| compound | symmetry | case | theory | computed band gap [eV] | measured |
|---|---|---|---|---|---|
| orthorhombic ordered MoS0.5Se1.5 | Pmn2_1 | nanosheet, layer number N = 1 | HSEsol | 2.0 | - |
| monoclinic ordered Ga0.75In0.25N | Cm | - | HSE06@PBE | 1.9 | Ga0.75In0.25N (alloy, P63mc): band gap = 2.55 eV (film, 105 nm, 295 K, optical transmission) |
| orthorhombic PdPtGeSi | Pmn2_1 | (100) facet, slab thickness = 5.4 Å | rev-vdW-DF2 | 0.0 | - |
| orthorhombic PtNiSi2 | Pmn2_1 | (100) facet, slab thickness = 8.8 Å | DFT (PBEsol) | 0.0 | - |